crystal; space group; case; experiment; method; remark; calculated Eg^dir [eV]
orthorhombic SrCa2MgSn2; Pmn21, no. 31; -; -; PBE0; doubtful: the step to a band edge, which was taken from another method's bands, may not hold here; 1.094
orthorhombic MgCd2Zn3O6; C222, no. 21; +1% biaxial strain in the (010) plane, other dimensions held; -; HSE06@PBE; -; 1.991
hexagonal LaYH6O6; P-6, no. 174; +2.4% biaxial strain in the (0001) plane, other dimensions held; -; DFT-PBEsol; -; 3.607
Ba2ScTaO6; P4/mmm; -; Ba2ScTaO6 (Fm-3m): band gap = 4.66 eV (powder, diffuse reflectance); DFT-HSE06; -; 2.525
w-BN; -; -0.8% biaxial strain in the (10-10) plane; BN (hexagonal (layered), P63/mmc): smallest direct gap = 6.42 eV (film, 300 K, photocurrent excitation spectroscopy); GW (G₀W₀@PBE); -; 10.35
rhombohedral Mg3CdSnSiO8; R3m, no. 160; -; -; PBE0; -; 4.347
rhombohedral NaSbF4; R-3m, no. 166; -; -; HSE06@PBE; -; 5.001
monoclinic Sn2Ge3SiN8; Cm, no. 8; +1.2% uniaxial strain along [001]; -; HSE06@PBE; -; 2.225